Simulation summary

According to r²SCAN, ScHf4O9(OH) (Pca21) has a formation energy per atom of -3.53 eV/atom.

At the HSE06 level, LiGd2SiB3O10 (No. 2) shows a calculated smallest direct band-gap energy Eg,dir of 6.83 eV.

According to r²SCAN, L12 LaSn3 (No. 221) has a calculated energy band gap of 0.00 eV. Experimentally, it has a band gap of 0 eV (a metal, no gap).

According to r2SCAN+rVV10, Ag3TaTe4 (No. 215) has a density of 6.57 g/cm^3, an energy relative to competing phases of 0 meV per atom and a cohesive energy Ec of 3.70 eV/atom.

At the r²SCAN level, CsSc2Te2 (No. 139) shows a formation energy per atom of -1.12 eV/atom.

At the r²SCAN level, Sc3Si2S (Pmma) (remark: the magnetic order is undecided) shows a highest magnetic moment on any atom of 0.18 Bohr magnetons, a saturation magnetic polarisation Js of 0.04 T, an abs(P(EF)) of 15 % and an energy change from FM to the most stable non-FM ordering of 0.0 meV per magnetic atom.

According to r²SCAN, MgZn5Ti12O30 (P1) has a shear modulus G of 69 GPa and an E of 183 GPa.

According to r²SCAN, Y3Cd2Ga4Si2 (No. 164) has a density of 5.80 g/cm^3, an energy relative to competing phases of 91 meV per atom, a cohesive energy Ec of 3.73 eV/atom and a density of states at the Fermi energy of 0.28 per eV per atom.